Calculated properties

compound	symmetry	system	method	result	lab value
Hf3Sn	P63/mmc, no. 194	(0001) surface plane	PBEsol	surface energy σ 1.61 J/m^2	-
Sn(BF4)F	P21, no. 4	-	r2SCAN+rVV10	magnetization M 0.00 Bohr magnetons per atom	-
B7AsP6	R3m, no. 160	hydrogen in an interstitial position	the study of a defect (r2SCAN, against HSE06's band edges)	defect formation energy (DFE) with E_F at the center of the band gap, under defect-favoring growth conditions 3.10 eV	-
CeBN2	R-3c, no. 167	-	r2SCAN	atomic volume 12.6 A^3/atom	CeBN2 (P-1): volume 12.31 Å³/atom (diffraction)
ZrZnAl6	P4/mmm, no. 123	-	r2SCAN	theoretical density 3.99 g/cc; cohesive energy 3.77 eV/atom; electronic DOS g(E_F) 0.389 per eV per atom	-
Al	P-3m1, no. 164	no spin	r2SCAN	atomic volume 18.9 A^3/atom	Al (Fm-3m): volume 16.41 Å³/atom (diffraction)
Ba20OTe19	P-1	(001) surface	RPBE	RPBE E_ad(H2O) -0.50 eV	-
Sr2TaO4Cl	Pbcm, no. 57	-	r2SCAN	shear elastic modulus 27 GPa; Young modulus 69 GPa	-
Heusler Cu2TiIn	Fm-3m, no. 225	(110) surface plane, slab: large	learned potential, on a structure that it relaxed and DFT didn't	E_ads(H) from an ML potential on its own relaxed geometry without DFT relaxation -0.65 eV	-
Sr2Ca3V3O13	P63/m, no. 176	-	r2SCAN+U	theoretical density 3.63 g/cc; energy relative to competing phases 25 meV per atom	-
CsY16Ni14Bi14Te4	Pm, no. 6	-	r2SCAN+rVV10	ECS flatness 4.93; largest {hkl} Wulff area fraction 73 %; surface energy weighted by Wulff facet area fractions 0.48 J/m^2; E_f of a 5 nm nanoparticle -0.724 eV/atom	-
Ca7Cu16ZnO32	P-4, no. 81	-	r2SCAN+U	shear elastic modulus 59 GPa; Young modulus 154 GPa	-
Rb2CdO2	I4/mmm, no. 139	(211) surface plane	r2SCAN	surface energy σ 0.25 J/m^2	-
ScGe3Nb10S20	C2/m	-	r2SCAN	theoretical bandgap energy 0.00 eV	-
Na3Y7Ge2S8	P1, no. 1	(114) surface plane	r2SCAN	surface energy σ 0.63 J/m^2	-
Co2NiIr	Cmcm, no. 63	(001) surface plane	r2SCAN	r2SCAN molecular adsorption energy of CH4 -0.07 eV	-